formula; space group; case; theory; remark; V/N [Å³/atom]; lab value
KScSe2; No. 166; -; rev-vdW-DF2; -; 25.7; -
NbAl3; No. 166; -; PET-OMAD-S (machine-learned potential); -; 15.5; -
RhCu3; No. 65; -; PET-OMat-S (machine-learned potential); -; 12.5; -
La2SeF2Cl2; No. 166; uniaxial strain ∥ [1-100]: +1.2%; r2SCAN+D3(BJ); -; 22.7; -
BaMgZnGa2; No. 119; uniaxial strain ∥ [110]: +2%; DFT (r2SCAN); -; 24.0; -
Pd2CuIn; No. 123; -; DFT (LDA); -; 14.5; -
FeCu2In4; No. 139; -; hybrid DFT (HSE06); not the ground state; 18.9; -
ZrTi3N4O2; No. 8; -; MACE-MPA-0 (machine-learned potential); -; 11.9; -
Hf2CuRh; P4/mmm; -; DFT (r2SCAN); -; 17.0; -
CaCd4Zn2; No. 139; -; hybrid DFT (HSE06); -; 21.4; -
Nb2RuMo; No. 12; -; DFT (r2SCAN); -; 16.2; -
NaBiF6; P312; -; DFT (PBEsol); -; 16.3; NaBiF6 (R-3): volume = 16.36 Å³/atom (diffraction)
MgCu2SiS3Se; No. 8; -; r2SCAN+SOC; -; 19.4; -
Ba2SrY; No. 47; -; PET-MAD-S 1.6 (machine-learned potential); -; 49.2; -
KBaBiWO6; F-43m; -; PET-OMAD-S (machine-learned potential); -; 15.2; -
SbS2; No. 12; -1% equibiaxial strain in (001); optB86b-vdW; -; 22.7; -
Ga2PSb; R3m; -; r2SCAN+rVV10; -; 24.1; -
TaWMo2; No. 65; -; optPBE-vdW; -; 16.5; -
BeAg2SiO4; No. 82; -; DFT (PBEsol); -; 11.0; -
S; No. 67; pressure: 1.5 GPa; r2SCAN+D3(BJ); -; 22.3; S (Fddd) at ambient pressure: volume = 25.76 Å³/atom (298 K, diffraction)
NbCo4Al; F-43m; -0.75% uniaxial strain along [001]; SG4; -; 11.7; -
TiMoP; No. 59; -; DFT (PBEsol); -; 14.4; -
TiSi; P4/mmm; -; MS2; -; 14.4; -
chalcopyrite AgInSe2; No. 122; -; DFT (r2SCAN); -; 28.1; volume = 27.00 Å³/atom (diffraction)